Within PBE, CdMgNF (P3m1) (constrained to the MgZnNF lattice) (remark: doubtful) is found to have a density of electronic states g(E) within roughly 0.2 eV on either side of the Fermi level of 0.108 states/eV per atom.
VTiZr2C4 (Pmmm) was studied in PBE, where its density of electronic states g(E) within roughly 0.2 eV on either side of the Fermi level equals 0.320 states/eV per atom.
Ag6ZnSn (Pmm2) (at 5 GPa) was studied in r2SCAN, where its density of electronic states g(E) within roughly 0.2 eV on either side of the Fermi level equals 0.310 states/eV per atom.
Ti3NbSi4 (Pmmm) was studied in PBEsol, where its density of electronic states g(E) within roughly 0.2 eV on either side of the Fermi level equals 0.587 states/eV per atom.
Within AM05, Nb2CO (P-6m2) (at a pressure of 15 GPa) is found to have a density of electronic states g(E) within roughly 0.2 eV on either side of the Fermi level of 0.128 states/eV per atom.
Within MS2, AgSe (F-43m) is found to have a density of electronic states g(E) within roughly 0.2 eV on either side of the Fermi level of 0.868 states/eV per atom and a Fermi velocity averaged over the Fermi surface of 5.169 10⁵ m/s.
Ni5Lu (P6/mmm) ([0001]–[11-20] shear strain: +2.25%) was studied in RPBE, where its density of electronic states g(E) within roughly 0.2 eV on either side of the Fermi level equals 0.995 states/eV per atom, its spin polarisation near the Fermi level equals -40.09 % and its largest local magnetic moment (spin contribution) equals 0.390 Bohr magnetons.
Within RPBE, MoC (P63/mmc) is found to have a density of electronic states g(E) within roughly 0.2 eV on either side of the Fermi level of 0.331 states/eV per atom.
NbZr2N3 (I4/mmm) (+1.5% axial strain in the [001] direction) was studied in PBEsol, where its density of electronic states g(E) within roughly 0.2 eV on either side of the Fermi level equals 0.403 states/eV per atom.
Within LDA, Hg2La (P6/mmm) is found to have a density of electronic states g(E) within roughly 0.2 eV on either side of the Fermi level of 0.661 states/eV per atom and a Fermi velocity averaged over the Fermi surface of 5.608 10⁵ m/s.
Within PBEsol, Ni3Al (Fm-3m) (at 3 GPa) is found to have a density of electronic states g(E) within roughly 0.2 eV on either side of the Fermi level of 0.693 states/eV per atom and a Fermi velocity averaged over the Fermi surface of 3.161 10⁵ m/s.
Within PBE, CoFe7 (C2/m) (-1.5% axial strain in the [001] direction) is found to have a density of electronic states g(E) within roughly 0.2 eV on either side of the Fermi level of 0.795 states/eV per atom, a spin polarisation near the Fermi level of 27.44 %, a largest local magnetic moment (spin contribution) of 2.422 Bohr magnetons, an E_strained − E_unstrained of 2.186 meV atom⁻¹ and a uniaxial stress (tension positive) of -4.142 GPa.
As measured, CrN (Fm-3m) has an ordered moment of 2.4 μB (for Cr, in the orthorhombic phase below the Néel point, by neutron diffraction). Within PBE, rock-salt CrN (Fm-3m) (remark: not the ground state) is found to have a density of electronic states g(E) within roughly 0.2 eV on either side of the Fermi level of 1.188 states/eV per atom, a Fermi velocity averaged over the Fermi surface of 2.239 10⁵ m/s, a spin polarisation near the Fermi level of 70.11 % and a largest local magnetic moment (spin contribution) of 2.158 Bohr magnetons.
Ni3CoSi4 (R3) was studied in LDA (VWN), where its density of electronic states g(E) within roughly 0.2 eV on either side of the Fermi level equals 0.281 states/eV per atom.
Within PBE, RhCoRu (I4mm) (constrained to the RuCoNi lattice) is found to have a density of electronic states g(E) within roughly 0.2 eV on either side of the Fermi level of 1.162 states/eV per atom, a Fermi velocity averaged over the Fermi surface of 4.058 10⁵ m/s, a spin polarisation near the Fermi level of 4.87 % and a largest local magnetic moment (spin contribution) of 0.234 Bohr magnetons.
TlCuO2 (P63/mmc) was studied in MS2 (remark: doubtful), where its density of electronic states g(E) within roughly 0.2 eV on either side of the Fermi level equals 0.262 states/eV per atom.
Within PBE, HfNi2Si2 (I4/mmm) (at 9 GPa) is found to have a density of electronic states g(E) within roughly 0.2 eV on either side of the Fermi level of 0.517 states/eV per atom.
Within LDA, Ru3Ta (P63/mmc) is found to have a density of electronic states g(E) within roughly 0.2 eV on either side of the Fermi level of 1.295 states/eV per atom.
Nb2ZrHf2N5 (Immm) (biaxially strained by +2.25% in the (001) plane, cell otherwise fixed) was studied in PBE (remark: doubtful: the k-mesh, or the interpolation on it, may be too coarse), where its density of electronic states g(E) within roughly 0.2 eV on either side of the Fermi level equals 0.475 states/eV per atom.
InCd (Pmmn) (-3% (001) biaxial strain) was studied in PBEsol, where its density of electronic states g(E) within roughly 0.2 eV on either side of the Fermi level equals 0.426 states/eV per atom and its average in-plane stress (tensile positive) equals -0.377 GPa.
TaReS2Se2 (P3m1) was studied in LDA (VWN), where its density of electronic states g(E) within roughly 0.2 eV on either side of the Fermi level equals 0.730 states/eV per atom and its largest local magnetic moment (spin contribution) equals 0.000 Bohr magnetons.
ZrNbO4 (P-4m2) (+0.75% biaxial strain in the (001) plane) was studied in r2SCAN (remark: doubtful: the average over energy may be far from the value at the Fermi level itself, and can even change the other way), where its density of electronic states g(E) within roughly 0.2 eV on either side of the Fermi level equals 0.646 states/eV per atom.
Ge7C (P3m1) was studied in PBEsol (remark: doubtful), where its density of electronic states g(E) within roughly 0.2 eV on either side of the Fermi level equals 0.084 states/eV per atom.
α-SnO (-1.2% (001) biaxial strain) was studied in PBE+D3(BJ), where its density of electronic states g(E) within roughly 0.2 eV on either side of the Fermi level equals 0.054 states/eV per atom, its E_strained − E_unstrained equals 2.905 meV atom⁻¹ and its average in-plane stress (tensile positive) equals -2.017 GPa.
Within PBE, CuInTe2 (C2/m) is found to have a density of electronic states g(E) within roughly 0.2 eV on either side of the Fermi level of 0.659 states/eV per atom and a Fermi velocity averaged over the Fermi surface of 5.727 10⁵ m/s.
Within r2SCAN, AuSbTe2 (R3m) is found to have a density of electronic states g(E) within roughly 0.2 eV on either side of the Fermi level of 0.556 states/eV per atom and a Fermi velocity averaged over the Fermi surface of 8.461 10⁵ m/s.
PtWS4 (I-4) was studied in r2SCAN+rVV10, where its density of electronic states g(E) within roughly 0.2 eV on either side of the Fermi level equals 0.438 states/eV per atom.
TaWC2 (R-3m) was studied in PBEsol, where its density of electronic states g(E) within roughly 0.2 eV on either side of the Fermi level equals 0.379 states/eV per atom and its Fermi velocity averaged over the Fermi surface equals 7.460 10⁵ m/s.
NdRh3C (Pm-3m) was studied in PBEsol (remark: doubtful), where its density of electronic states g(E) within roughly 0.2 eV on either side of the Fermi level equals 5.032 states/eV per atom.
A15 V3Si (biaxially strained by +1.5% in the (001) plane, cell otherwise fixed) was studied in r2SCAN (remark: doubtful: the average over energy may be far from the value at the Fermi level itself, and can even change the other way), where its density of electronic states g(E) within roughly 0.2 eV on either side of the Fermi level equals 1.373 states/eV per atom.
Within r2SCAN, GaFeMo (I4mm) (remark: doubtful) is found to have a density of electronic states g(E) within roughly 0.2 eV on either side of the Fermi level of 0.696 states/eV per atom and a Fermi velocity averaged over the Fermi surface of 3.138 10⁵ m/s.
Within WC, Hg2BaAs2 (I4/mmm) (+2.4% axial strain in the [110] direction) is found to have a density of electronic states g(E) within roughly 0.2 eV on either side of the Fermi level of 0.217 states/eV per atom, an E_strained − E_unstrained of 2.032 meV atom⁻¹ and a uniaxial stress (tension positive) of 1.032 GPa.